{"compound": "K2NiF4-type Ca2SiO4", "space_group": "I4/mmm", "system": "+2.4% uniaxial strain along [110]", "method": "PBEsol+D3(BJ)", "theoretical band gap [eV]": 4.3}
{"compound": "CsRb2KH4", "space_group": "P4/mmm", "system": "-4.5% biaxial strain in the (001) plane", "method": "GGA-PBEsol", "lowest optical phonon at the zone centre (negative if imaginary) [cm⁻¹]": 16.16}
{"compound": "PbBi2TiO6", "space_group": "R3", "method": "DFT-LDA", "volume [Å³/atom]": 15}
{"compound": "cassiterite (SnO2)", "system": "+1% biaxial strain in the (100) plane", "method": "HSE", "theoretical band gap [eV]": 2.7, "measured": "unstrained SnO2 (rutile, P42/mnm): band gap 3.6 eV (single crystal)"}
{"compound": "VCdCaO4", "space_group": "Cm, no. 8", "method": "GGA-PBEsol", "net magnetic moment [μB/atom]": 0.1}
{"compound": "Ga2Ti6O", "space_group": "Fm-3m, no. 225", "method": "MS1", "volume [Å³/atom]": 15}
{"compound": "ordered Sn0.5Ge0.5O2", "space_group": "I-4m2, no. 119", "method": "r²SCAN", "theoretical band gap [eV]": 2.0}
{"compound": "Ga3In2P3O3", "space_group": "Pmm2, no. 25", "method": "MACE-MPA-0 (machine-learned potential)", "remark": "without LO-TO splitting", "highest zone-center phonon frequency [cm-1]": 683}
{"compound": "AlInEuGe2", "space_group": "P3m1, no. 156", "method": "r²SCAN", "remark": "without LO-TO splitting", "highest zone-center phonon frequency [cm-1]": 261}
{"compound": "LaAlBr6", "space_group": "Fm-3m", "method": "LAK", "formation energy [eV/atom]": -1.7}
{"compound": "t-Se", "system": "at 4 GPa", "method": "HSE06+D3(BJ)", "theoretical smallest direct gap [eV]": 1.041, "measured": "Se (P3221) at ambient pressure: smallest direct gap 1.95 eV (at an unstated temperature)"}
{"compound": "LuAgOSe", "space_group": "P4/nmm", "method": "HSE03", "theoretical band gap [eV]": 1.6}
{"compound": "HAlSe2", "space_group": "Cm, no. 8", "method": "HSE", "theoretical smallest direct gap [eV]": 3.510}
{"compound": "Cu2ZnGeTe4", "space_group": "I-4", "system": "+0.5% biaxial strain in the (110) plane", "method": "GGA-PBEsol", "remark": "without LO-TO splitting", "highest zone-center phonon frequency [cm-1]": 210}
{"compound": "SiO2", "space_group": "Cc, no. 9", "system": "+0.8% biaxial strain in the (010) plane", "method": "GGA-PBEsol", "energy relative to the unstrained cell [meV/atom]": 0.436, "mean in-plane stress, positive in tension [GPa]": 0.568}
{"compound": "Mg2NiCu", "space_group": "Fm-3m", "method": "LDA (VWN)", "density of states within about 0.2 eV of the Fermi level [states/eV per atom]": 0.418, "mean Fermi velocity [10⁵ m/s]": 7.936}
{"compound": "ScInN2", "space_group": "P2/m", "method": "r²SCAN", "mean electron effective mass [m_e]": 0.48}
{"compound": "SiSn", "space_group": "P-6m2", "system": "+1% biaxial strain in the (0001) plane", "method": "M06-SX", "theoretical band gap [eV]": 0.5}
{"compound": "Al6MgCa2C6", "space_group": "P-31m, no. 162", "method": "r²SCAN", "mean lattice thermal conductivity at 300 K [W/(m K)]": 12.10, "lattice thermal conductivity across the c axis at 300 K [W/(m K)]": 13.88, "lattice thermal conductivity along the c axis at 300 K [W/(m K)]": 8.532, "mean lattice thermal conductivity at 300 K with a single isotope of each element [W/(m K)]": 12.32}
{"compound": "In3AlPAs3", "space_group": "R3m", "system": "+3% uniaxial strain along [1-100], other dimensions held", "method": "HSE", "theoretical smallest direct gap [eV]": 0.805, "energy relative to the unstrained cell [meV/atom]": 8.303, "uniaxial stress, positive in tension [GPa]": 3.301}
{"compound": "3C-SiC", "space_group": "F-43m", "system": "-0.5% biaxial strain in the (111) plane", "method": "CAM-B3LYP", "theoretical band gap [eV]": 5.5, "measured": "unstrained SiC (3C, F-43m): band gap 2.36 eV (298 K)"}
{"compound": "CaCs2I3Cl", "space_group": "Immm, no. 71", "method": "r²SCAN", "mean electron effective mass [m_e]": 0.58}
{"compound": "NaKH4N2", "space_group": "Pm, no. 6", "method": "RPA@r2SCAN", "remark": "doubtful: the cell and its end members may not have kept one structure", "energy of mixing from KH2N and NaH2N in the P21/m structure [meV/atom]": 23.86}
{"compound": "ordered Ni2Ge0.5Si0.5", "space_group": "P4/mmm, no. 123", "method": "HSE", "formation energy [eV/atom]": -0.3}
{"compound": "Sn2CdZnP2As2", "space_group": "C2, no. 5", "method": "HSE", "theoretical band gap [eV]": 0.9}
{"compound": "HfGeO4", "space_group": "I41/a, no. 88", "system": "+2.4% uniaxial strain along [100], other dimensions held", "method": "DFT-LDA", "theoretical smallest direct gap [eV]": 3.994}
{"compound": "Ga2PdY3", "space_group": "P4/mmm, no. 123", "method": "GGA-PBEsol", "lowest optical phonon at the zone centre (negative if imaginary) [cm⁻¹]": 73.34}
{"compound": "Fe2CaSiP", "space_group": "I4mm, no. 107", "method": "HSE", "density of states within about 0.4 eV of the Fermi level [states/eV per atom]": 0.367, "highest zone-centre vibration of the computed cell [cm⁻¹]": 445.9}
{"compound": "Sn2AgHf", "space_group": "P4/mmm, no. 123", "method": "r2SCAN+rVV10", "density of states within about 0.2 eV of the Fermi level [states/eV per atom]": 0.419, "mean Fermi velocity [10⁵ m/s]": 6.119}
{"compound": "hexagonal PdTe", "system": "+2.4% uniaxial strain along [1-100], other dimensions held", "method": "GGA-PBEsol", "remark": "without LO-TO splitting", "highest zone-center phonon frequency [cm-1]": 183}
{"compound": "VHfWO6", "space_group": "P312, no. 149", "method": "r²SCAN", "remark": "not the ground state", "formation energy [eV/atom]": -2.8}
{"compound": "Al4Te3SeAt4", "space_group": "P1, no. 1", "system": "at 2 GPa", "method": "PET-MAD-S 1.6+D3(BJ) (machine-learned potential)", "remark": "without LO-TO splitting", "highest zone-center phonon frequency [cm-1]": 392}